Calculated properties

We ran r²SCAN on a neutral Al vacancy (site 4 of 6) in RuCoCu2Al6 in P3m1 (40-atom cell, from the pure elements) and found that its ΔE$_{f}$ is 3.12 eV.
We ran HSE06 on substitutional cadmium on the scandium site (Cd$_{Sc}$) in CuNiScMg in F$\bar{4}$3m, #216 (1 in 8) and found that its substitution energy E$_{sub}$ is 0.88 eV.
We ran r2SCAN+rVV10 on a sheet of WMoS2Te2 in Pm (2 layers) and found that its absorptance of the freestanding film at 589 nm is 18.60 % and its absorptance of the freestanding film at 193 nm is 23.74 %.
We ran vdW-DF3-opt1 on Ta$_{2}$BaSe$_{5}$S in Cm, #8 and found that its calculated band gap E$_{g}$ is 0.85 eV.
When NiAg2Cu4 in Cm is calculated with HSE06, the formation enthalpy is 0.13 eV atom⁻¹.
We ran r2SCAN+rVV10 on Pd$_{6}$NbSc in P4/mmm, #123 and found that its mean density of states in a window of roughly ±0.4 eV centred on E$_{F}$ is 0.414 states/eV per atom.
When the (110) surface of MoW$_{2}$Nb$_{3}$ in P4mm, #99 (6.8 Å film) is calculated with GGA-PBEsol, the surface energy σ is 3.01 J/m².
When substitutional strontium on the rubidium site (Sr$_{Rb}$) in AuRbC$_{2}$ in P4/mmm, #123 (1 in 8) is calculated with PET-OMat-S (machine-learned potential), the substitution energy E$_{sub}$ is -1.31 eV.
We ran HSE06 on In3GaP4 in R3m and found that its calculated largest energy gap near the Fermi level is 1.358 eV and its calculated E$_{gap}$ (HOMO-LUMO) is 1.358 eV. In experiments on In0.75Ga0.25P (P63mc), the band gap is 1.6 eV (nanostructure, 10 K, photoluminescence assigned to band-to-band emission).
We ran GGA-PBEsol on a neutral gallium-on-iridium antisite (Ga$_{Ir}$) (site 2 of 3) in GaIr$_{4}$Y$_{2}$Ge$_{3}$ in P$\bar{4}$m2, #115 (30-atom cell, from the pure elements) and found that its ΔE$_{f}$ is 1.33 eV.
When TiMo2RuN4 in P-3m1 is calculated with GGA-PBEsol, the mean density of states in a window of roughly ±0.4 eV centred on E$_{F}$ is 0.609 states/eV per atom.
When a neutral Zn interstitial in Ca2MgZn3 in R-3m (24-atom cell) is calculated with GGA-PBEsol, the mean density of states in a window of roughly ±0.4 eV centred on E$_{F}$ is 0.518 states/eV per atom.
When Ti$_{6}$Sc$_{2}$As$_{3}$P in Amm2, #38 is calculated with r²SCAN, the density is 5.282 g/cm3, the ⟨d$_{NN}$⟩ is 2.661 angstrom, the cell parameter a is 5.259 angstrom, the lattice parameter b is 5.259 angstrom, the unit cell dimension c is 14.39 angstrom and the average bond length from As to its 9 closest atoms is 2.695 angstrom.
When neutral interstitial fluorine (F$_{i}$) in rhombohedral lithium niobate in R3c, #161 (40-atom cell) is calculated with r²SCAN, the calculated largest energy gap near the Fermi level is 1.623 eV and the calculated E$_{gap}$ (HOMO-LUMO) is 1.415 eV. Experimentally, undoped LiNbO3 (R3c) has a band gap of 4.0 eV (approximate).
When substitutional bismuth on the polonium site (Bi$_{Po}$) in ZnLiFrPo$_{2}$ in I$\bar{4}$m2, #119 (1 in 10) is calculated with r²SCAN, the total spin magnetic moment of the cell is 1 μ_B and the maximum site-projected spin moment is 0.312 μ_B.
We ran PET-OMat-S (machine-learned potential) on GaAgMg$_{2}$Se$_{4}$ in I$\bar{4}$2m, #121 (remark: without LO-TO splitting) and found that its ω$_{max}$(Γ) is 270 cm⁻¹.
When Mn2CoGe in F-43m is calculated with PBEsol+DMFT, the highest long-lived on-site d-electron moment in the paramagnetic (PM) phase is 3.321 μ_B and the maximum short-time (τ = 0) d-shell moment is 3.525 μ_B.
We ran r2SCAN+D3(BJ) on a neutral gallium-on-scandium antisite (Ga$_{Sc}$) (8-fold site) in GaCu$_{2}$PdSc$_{4}$ in R$\bar{3}$m, #166 (32-atom cell) and found that its mean density of states in a window of roughly ±0.4 eV centred on E$_{F}$ is 0.627 states/eV per atom.
When Ga2Al6P6BiSb in Cm is calculated with GGA-PBEsol, the mean density of states in a window of roughly ±0.4 eV centred on E$_{F}$ is 0.133 states/eV per atom and the ΔE$_{mix}$ vs. P3m1 GaAl$_{3}$P$_{3}$Sb and P3m1 GaAl$_{3}$P$_{3}$Bi is 0.728 meV per atom.
We ran r²SCAN on the (0001) surface of Co4Ni3 in P63/m (7.9 Å film) and found that its calculated band gap E$_{g}$ is 0.00 eV.
We ran HSE06 on the (11$\bar{2}$0) surface of TaWVC$_{3}$ in P3m1, #156 (7.6 Å film) and found that its vacuum work function is 4.16 eV.
We ran GGA-PBEsol on a (11-20) film of BeZnS2 (about 7 Å thick ({110} on the underlying cubic axes), with Se for the outermost S) and found that its E$_{vac}$ − E$_{VBM}$ is 6.17 eV.
When a sheet of Li$_{2}$TeCl$_{6}$ in P$\bar{3}$1m, #162 (3 layers) is calculated with vdW-DF-cx, the electron affinity is 4.33 eV.
We ran GGA-PBEsol on a (110) film of ZnPd$_{2}$Sc$_{3}$ (about 9 Å thick, with Cu for the outermost Pd) and found that its calculated band gap E$_{g}$ is 0.00 eV.